Computed values

| Crystal | Space group | Case | Method | Computed E_g^dir [eV] | experiment |
|---|---|---|---|---|---|
| WMoO6 | Pm | +1.2% uniaxial strain along [010] | PBE0@PBE | 4.507 | - |
| trigonal Sn2GeSe6 | P-31m | - | DFT (r2SCAN) | 0.660 | - |
| BiGaO3 | Imma | - | TASK | 2.933 | - |
| vacancy-ordered double perovskite Rb2SnBr6 | Fm-3m | -0.75% biaxial strain in the (001) plane | HSE06@PBE | 2.244 | - |
| Nb2O5 | Pmmn | -2% biaxial strain in the (010) plane | DFT (PBE) | 2.637 | unstrained Nb2O5 (orthorhombic T-phase, Pbam): band gap 3.42 eV (powder, UV-vis spectroscopy) |
| monoclinic hafnium zirconium sulfide (HfZrS4) | P2_1/m | - | DFT (PBEsol) | 0.827 | - |
| rhombohedral Mg2AsCl | R3m | - | LAK | 0.404 | - |
| rhombohedral lead titanium oxide (PbTiO3) | R3m | - | DFT (r2SCAN) | 2.842 | - |
| tetragonal Al3As2Sb | I-4m2 | - | GW (G₀W₀@PBE) | 1.963 | - |
| rhombohedral Ge3Si3N8 | R3 | -3.6% uniaxial strain along [0001], other dimensions held | HSE06@PBE | 4.871 | - |
| CaH2O2 | P-3m1 | +4.5% biaxial strain in the (0001) plane | r2SCAN+D4 | 4.541 | - |
| trigonal magnesium zinc oxide (MgZn5O6) | P-3m1 | -3% uniaxial strain along [11-20] | DFT (PBE) | 1.041 | - |
| tetragonal GeSi5 | I-4m2 | -1.5% biaxial strain in the (110) plane | mBJ | 1.086 | - |
| rutile SnO2 | - | +2.4% shear strain between [001] and [100] | HSE06@PBE | 2.720 | SnO2 (P42/mnm): band gap 3.6 eV (n-type) |
| orthorhombic barium scandium tantalum oxide (Ba2ScTaO6) | Amm2 | +1% uniaxial strain along [010] | DFT (r2SCAN) | 2.183 | unstrained Ba2ScTaO6 (Fm-3m): band gap 4.66 eV (powder, diffuse reflectance) |
| Hf3Zr2O10 | I4/mmm | +1.5% biaxial strain in the (001) plane | DFT (r2SCAN) | 3.856 | - |